With rev-vdW-DF2, we obtain for Ge2Sc2Te5 (space group P-3m1) (+1.5% strain along [0001], no Poisson relaxation) a mean NN distance of 2.922 Å, a shortest Te–neighbor distance in the first coordination shell of 2.846 Å and a first-shell Te bond distance (max.) of 3.075 Å. Calculations on Ag2Cu3InSn2 (space group Pm) (+2% strain along [010], no Poisson relaxation) with PBE yield a N(E) within ~0.2 eV of E_F of 0.321 states/eV per atom, a strain energy per atom of 2.146 meV atom⁻¹ and a stress along the uniaxial loading direction (positive for tension) of 1.919 GPa. Calculations on Li4TaBiNb2O12 (space group R3) (ε_[0001] = +1.5%, uniaxial) with PBE0@PBE yield a calculated E_g (direct) of 4.354 eV. Calculations on MgHgSeTe (space group R3m) (ε_[1-100] = -3%, uniaxial) with PBEsol yield a mean lateral strain ε_lat of 1.098 %. With r²SCAN, we obtain for TaNb5N6 (space group Imm2) (-1% uniaxial strain along [001]) an a of 2.960 Å, a lattice parameter b of 17.29 Å, a unit-cell edge length c of 5.060 Å, a volumetric mass density of 9.355 g/cm^3, a mean NN distance of 2.217 Å and a shortest Ta–neighbor distance in the first coordination shell of 2.207 Å. With PBE, we obtain for ScAlO3 (space group R3c) a directional harmonic mean hole mass ⟨1/m_h*⟩⁻¹ of 1.104 m_0. Calculations on Cd2SSe (space group P3m1) (P3m1 atomic arrangement with 50% mixed pairs) with PBEsol yield a volume per atom of 26.3 Å³/atom. With PBEsol, we obtain for In4PSb3 (space group Pmm2) a ΔE_f of -0.08 eV atom⁻¹. Calculations on SnSi5C6 (space group P3m1) with PET-OMat-S (machine-learned potential) yield a B_0 of 183 GPa. Calculations on HfZrO4 (HZO) (space group Cmmm) (ε_[100] = +1%, uniaxial) with HSE06@PBE yield a calculated E_g (direct) of 5.587 eV. Calculations on CdSnO3 (cadmium metastannate) (space group C2/m) (biaxially strained by -3% in the (001) plane) with r²SCAN yield a first-shell Sn bond distance (max.) of 2.110 Å and a strain component in the direction normal to (001) of 1.674 %. Calculations on quaternary Heusler MnCoNiSn with PBE yield a net magnetization of 1.26 μB per atom. In the lab, it shows a saturation moment per atom of 1.2 μB (5 K, magnetisation isotherm to 50 kOe).